Calculated properties

Formula; Symmetry; Method; Result; measured
monoclinic K6Si2O7; #14; DFT (r2SCAN); "single-crystal elastic constant C44 28.2 GPa; single-crystal elastic constant C55 23.1 GPa; single-crystal elastic constant C66 25.0 GPa; single-crystal elastic constant C15 0.3 GPa; single-crystal elastic constant C25 2.9 GPa; single-crystal elastic constant C35 -0.3 GPa"; -
trigonal BaTiRuO6; #149; DFT (r2SCAN); ab-plane hole mass 2.3 m0; -
tetragonal TiCrMn2; #123; DFT (r2SCAN); "shortest Cr–Mn distance 2.61 Å; shortest Ti–Mn distance 2.69 Å"; -
tetragonal ScAu4Zn3; #123; DFT (r2SCAN); "L* value 84; redness (a*) -2; b* 5; C* value in CIELAB color space 5"; -
trigonal Mn3CrTe4; #164; DFT (r2SCAN); Cr magnetic moment -3.64 μB; -
monoclinic CH8N3O4PS; #15; r²SCAN+rVV10; average volume per atom 9 Å³ per atom; volume 9.82 Å³/atom (293 K, diffraction)
Mo; Pm-3n; DFT (r2SCAN); "reflectance (λ = 450 nm) 64 %; reflectance (λ = 550 nm) 67 %; reflectance (λ = 633 nm) 70 %; reflectance (λ = 650 nm) 70 %"; -
Ti3FeRu2; P4/mmm; DFT (r2SCAN); average volume per atom 14 Å³ per atom; -